Simulation summary

MgHfN<sub>2</sub>(110) surface [I-42d], t<sub>film</sub> = 3.4 Å by HSE06@PBE → calculated E<sub>gap</sub> 2.36 eV
1T-SnSe<sub>2</sub> [P-3m1], 2D sheet, 3-layer-thick film by r2SCAN+D3(BJ) → calculated E<sub>gap</sub> 1.01 eV [measured: SnSe2 (P-3m1): band gap = 1.03 eV (n-type)]
HgZnS<sub>2</sub> [R3m] by HSE06@PBE → calculated E<sub>gap</sub> 1.34 eV
PtGe<sub>2</sub>(010) surface [Pnnm], t<sub>film</sub> = 15.5 Å by optB86b-vdW → calculated E<sub>gap</sub> 0.00 eV [measured: bulk PtGe2 (Pnnm): band gap = 0 eV (metallic, no gap)]
rutile VO<sub>2</sub>(001) surface [P4<sub>2</sub>/mnm], t<sub>film</sub> = 7.0 Å by revPBE → calculated E<sub>gap</sub> 0.00 eV [measured: bulk VO2 (P21/c): band gap = 0.6 eV (298 K)]
NaCl-type InP(001) surface, t<sub>film</sub> = 13.6 Å by r2SCAN → calculated E<sub>gap</sub> 0.00 eV [measured: InP (phase not stated): band gap = 1.35 eV (p-type layer)]
CrSiTe<sub>3</sub> [R-3] by r2SCAN → calculated E<sub>gap</sub> 0.54 eV [measured: band gap = 0.4 eV (layered rhombohedral R-3, single crystal, 300 K, UV-visible absorption)]
GaAlN<sub>2</sub> [P3m1] by PBEsol → calculated E<sub>gap</sub> 2.84 eV
Cs2TiCl6 [Fm-3m], (111) surface, 17.6 Å film by PBEsol → calculated E<sub>gap</sub> 2.28 eV [measured: Cs2TiCl6 (Fm-3m): optical gap = 2.54 eV (film, optical absorption onset)]
β-InSe, 2D sheet, 2-layer-thick film by HSE06@PBE → calculated E<sub>gap</sub> 1.65 eV [measured: bulk InSe (P63/mmc): band gap = 1.28 eV]
CoPt, (001) film, about 9 Å thick ({311} on the underlying cubic axes), with Ir for the outermost Pt by LDA → calculated E<sub>gap</sub> 0.00 eV
Sc<sub>2</sub>AlBP<sub>4</sub> [Cm] by PBE (remark: doubtful: the gap is so narrow that the bands may be crossed or inverted) → calculated E<sub>gap</sub> 0.13 eV